{"formula": "Cr3Si (trichromium silicide)", "sg": "Fm-3m", "xc": "DFT (LDA)", "atomic volume [A^3/atom]": 10.9, "observed": "Cr3Si (Pm-3n): volume = 11.81 Å³/atom (diffraction)"}
{"formula": "AlB2 (aluminum diboride)", "sg": "P6/mmm", "case": "uniaxially strained by +2% along [11-20]", "xc": "r2SCAN+rVV10", "calculated band-gap energy [eV]": 0.00}
{"formula": "CuMn2InTe4", "sg": "I-42m", "xc": "DFT (LDA)", "calculated band-gap energy [eV]": 0.86}
{"formula": "Ti2BN", "sg": "Cmcm", "case": "uniaxially strained by -1.5% along [010]", "xc": "DFT-PBEsol", "DOS within ~0.2 eV of E_F [states/eV per atom]": 0.358, "strain energy per atom [meV per atom]": 2.516, "axial stress under uniaxial loading (tensile positive) [GPa]": -5.413}
{"formula": "CHN5O3", "sg": "Cc", "case": "uniaxially strained by -2.4% along [001]", "xc": "HSE06+D3", "remark": "doubtful: two programs disagree under rVV10", "atomic volume [A^3/atom]": 11.3, "observed": "unstrained CHN5O3 (Cc): volume = 11.22 Å³/atom (173 K, diffraction)"}
{"formula": "Sb2O3", "sg": "P21/c", "xc": "rev-vdW-DF2", "shortest Sb–X distance (X any atom) [Å]": 1.984}
{"formula": "CaAgTe2", "sg": "P4/mmm", "xc": "hybrid DFT (HSE06)", "remark": "doubtful: it includes the strain energy of another functional's geometry", "formation energy per atom [eV atom⁻¹]": -0.82}
{"formula": "K2ZnCoH6", "sg": "P-3m1", "xc": "hybrid DFT (HSE06)", "atomic volume [A^3/atom]": 13.1}
{"formula": "C2H6Hg", "sg": "P21/c", "xc": "HSE06+D3", "atomic volume [A^3/atom]": 11.3}
{"formula": "NbSn2S6", "sg": "C2/m", "case": "uniaxially strained by +3% along [001]", "xc": "HSE06+D3(BJ)", "DOS within ~0.2 eV of E_F [states/eV per atom]": 0.107}
{"formula": "LuTaO4 (lutetium tantalate)", "sg": "Cmc2_1", "case": "uniaxially strained by +1% along [001]", "xc": "DFT-PBEsol", "calculated band-gap energy [eV]": 3.47}
{"formula": "Rb2CaHgF6", "sg": "Fm-3m", "xc": "GW (G0W0@HSE06)", "calculated smallest direct gap [eV]": 7.811}
{"formula": "ZrGeSi4N8", "sg": "I-4", "xc": "GFN1-xTB (tight binding)", "calculated smallest direct gap [eV]": 2.093}
{"formula": "C2H6N10S2", "sg": "P-1", "case": "at a pressure of 4.5 GPa", "xc": "PBEsol+D3(BJ)", "atomic volume [A^3/atom]": 8.7}
{"formula": "PrScOS2", "sg": "P4/nmm", "xc": "DFT (r2SCAN)", "remark": "doubtful: the cell isn't fully relaxed", "atomic volume [A^3/atom]": 19.4}
{"formula": "LaAg3O4", "sg": "Pm-3n", "xc": "r2SCAN+D3(BJ)", "atomic volume [A^3/atom]": 14.1}